First-principles data

1. AgNb3O8 (space group Cm): HSE06 calculated largest gap near E_F 3.180 eV, calculated E_gap (HOMO-LUMO) 3.180 eV
2. triclinic CaSi₂O₅: r2SCAN formation energy -3.12 eV/atom; vs experimental value: formation enthalpy = -2483 kJ/mol (by high-temperature oxide melt calorimetry)
3. CuAgLa₂ (space group #31), (100) facet, 7.0-Å-thick slab: PBEsol average DOS within approximately ±0.2 eV of the Fermi level 1.111 states/eV per atom
4. HfFr₄Te₄ (space group #121), (110) facet, 10.9-Å-thick slab: r2SCAN average nearest-neighbor distance ⟨d_NN⟩ 3.245 Å, film thickness measured between the outermost atomic centers 10.21 Å, smallest interatomic separation 2.687 Å
5. Pt₇ZrGe₂ (space group #139), (100) facet, 6.0-Å-thick slab: HSE06 calculated electronic band gap 0.00 eV
6. Co3Ga2Al2 (space group R-3m), (0001) surface, 12.8 Å film: PBEsol+DMFT highest long-lived on-site d-electron moment in the paramagnetic (PM) phase 0.197 Bohr magnetons, largest instantaneous d-shell moment m_inst 1.349 Bohr magnetons, effective mass enhancement 1.330
7. Sn₃Ag₂Se₈ (space group #12), neutral point defect Ag_Sn (site 1 of 2), 26-atom supercell, referenced to the pure elements: PET-OMat-S (machine-learned potential) defect formation enthalpy ΔH_f 1.01 eV
8. Sn₃Se₄ (space group #166): HSE12s average DOS within approximately ±0.2 eV of the Fermi level 0.347 states/eV per atom
9. Heusler AlPd₂Sc (space group #225): PET-MAD-S 1.6 (machine-learned potential) formation energy -0.98 eV/atom
10. BiLaTe (space group #62), point defect Zr_La, site fraction 1/8: PET-OMat-S (machine-learned potential) substitutional energy 2.54 eV
11. cuprous oxide (space group #63), (110) facet, 13.1-Å-thick slab: HSE06 surface energy γ 0.47 J m⁻²
12. HfGeSe (space group P4/nmm), Br substituting for Se, 1 in 16: r2SCAN cell length a 3.710 Å, lattice parameter c 8.244 Å, average distance from the dopant site to its 5 nearest neighbors 2.907 Å, relative change in mean atomic volume 0.402 %